Simulation summary

Calculations on tetragonal Mo2VO6 (001) (P4_2/mnm, No. 136) (8.3 Å thin film) with BEEF-vdW (remark: doubtful: the cell's symmetry or starting geometry may have kept it from a lower structure) yield a magnetic moment of 0.16 μB per atom.

With rVV10, we obtain for monoclinic ordered ZrTe1.25S0.75 (Cm, No. 8) a density of states within about 0.4 eV of the Fermi level of 0.268 states/eV per atom and an energy of mixing from ZrTe2 and ZrS2 in the P63mc structure of 13.41 meV/atom.

Calculations on substitutional Cu on the Ga site (CuGa) in tetragonal Pt4GaSi (P4/mmm, No. 123) (1 of 4 replaced) with HISS yield a density of states within about 0.4 eV of the Fermi level of 0.193 states/eV per atom.

With r2SCAN+D3(BJ), we obtain for monoclinic ordered In0.25Al0.5Ga0.25As0.5Sb0.5 (Cm, No. 8) (remark: doubtful: it includes the strain energy of another functional's geometry) an energy of mixing from InAl3As2Sb2 and InGa3As2Sb2 in the Cm structure of -8.843 meV/atom.

Calculations on tetragonal CaB2C2 (100) (I4/mcm, No. 140) (10.7 Å thin film) with GAM yield an electron affinity of 3.59 eV.

Calculations on substitutional P on the Zn site (PZn) (4-fold site) in tetragonal Zn2TiO4 (P4_322, No. 95) (1 of 8 replaced) with GGA-PBEsol yield a net spin moment of the cell of 1 μB and a largest spin moment on one atom of 0.278 μB.

Calculations on substitutional Br on the O site (BrO) (5-fold site) in hexagonal BaAl2O4 (P6_322, No. 182) (doped with 12.5% bromine) with HSE yield a calculated widest gap near the Fermi level of 2.877 eV, a calculated gap between filled and empty levels of 1.436 eV, a net spin moment of the cell of 1 μB and a largest spin moment on one atom of 0.068 μB. In experiments on BaAl2O4 (P63), the optical gap is 6.5 eV (roughly, at 10 K, by ultraviolet excitation spectroscopy, on a powder).

Calculations on tetragonal BaRuZnP (100) (P4/nmm, No. 129) (4.0 Å thin film) with r²SCAN yield a density of states within about 0.2 eV of the Fermi level of 0.952 states/eV per atom.

With GGA-PBEsol, we obtain for hexagonal Fr3OI (10-10) (P6_3/mmc, No. 194) (21.1 Å thin film) an electron affinity of 1.97 eV.

With GGA-PBEsol, we obtain for the (001) surface of B-Ta2O5 (C2/c) (10.7 Å film) an ionization energy of 8.41 eV.

Calculations on an Er substitutional on In in zinc-blende InN (1 in 16) with B3LYP yield a calculated widest gap near the Fermi level of 1.204 eV, a calculated gap between filled and empty levels of 1.204 eV, a net spin moment of the cell of 3 μB and a largest spin moment on one atom of 2.970 μB. As measured, undoped InN (zincblende, F-43m) has a band gap of 0.61 eV (direct).

With BLYP, we obtain for a neutral missing Fe atom (VFe) in tetragonal CdFe2O4 (I4_1/amd, No. 141) (periodic cell with 28 atoms) (remark: doubtful) a net spin moment of the cell of 0.341 μB and a largest spin moment on one atom of 3.843 μB.

Calculations on ZnGaBi (F-43m) with r²SCAN yield a lowest optical phonon at the zone centre (negative if imaginary) of 74.44 cm⁻¹.

With HSE12, we obtain for hexagonal Sc2AsTe (11-20) (P6_3/mmc, No. 194) (5.9 Å thin film) a work function of 3.67 eV.

Calculations on BeZn3Te3S (R3m) with HSE yield a volume of 24.8 Å³ per atom.

With HSEsol, we obtain for Cd substituting for Ru in B2 RuAl (Pm-3m) (1 in 16) a density of states within about 0.4 eV of the Fermi level of 0.455 states/eV per atom.